Calculated properties

Compound & Symmetry & System & Theory & Remark & Result & experiment \\
\hline
In3BAs4 & Pm, monoclinic & +4.5% [010] uniaxial strain, lateral dimensions fixed & LDA & - & strain energy 13.97 meV per atom; σ_uniaxial (tensile > 0) 4.067 GPa & - \\
Al2AsSb & R3m & - & PBE & - & hole effective mass (harmonic mean over directions) 0.176 mₑ & - \\
NaTiSi2O6 & C2/c, monoclinic & +1.5% [100] uniaxial strain & PBE & - & cell parameter a 10.08 Å; unit-cell parameter b 8.778 Å; c 5.318 Å; calculated density 3.285 g/cm3; mean nearest-neighbor separation 1.748 Å; shortest center-to-vertex distance in the Ti coordination polyhedron 1.996 Å & NaTiSi2O6 (C2/c): a = 9.692, b = 8.874, c = 5.301 Å (single crystal, single-crystal X-ray diffraction, on the paper's own axes) \\
CdZnS2 & P3m1 & -1.5% biaxial strain in the (0001) plane & PBE & without LO-TO splitting & highest phonon wavenumber at q = 0 (without LO–TO splitting) 328 cm⁻¹ & - \\
GeSi3C3Sn & Pmm2, orthorhombic & +1.5% [100] uniaxial strain & PBE & - & density of states within about 0.2 eV of the Fermi energy 0.150 states/eV per atom; σ_uniaxial (tensile > 0) 3.631 GPa & - \\
BiVSe2Te2 & P2/m, monoclinic & - & r²SCAN & - & magnetic moment per atom 0.00 μB per atom & - \\
Ca3In & Fm-3m, cubic & (111) in-plane biaxial strain of +1.5%, no out-of-plane cell relaxation & CHGNet 0.3.0 (machine-learned potential) & - & strain energy 2.504 meV per atom; mean in-plane stress σ∥ (positive = tensile) 0.704 GPa & - \\
germanium monoselenide & - & 2D sheet, +6% uniaxial strain along the shortest lattice vector & PBEsol & - & strain energy 18.04 meV per atom; in-plane uniaxial stress (+ tensile, − compressive) 2.414 N/m & - \\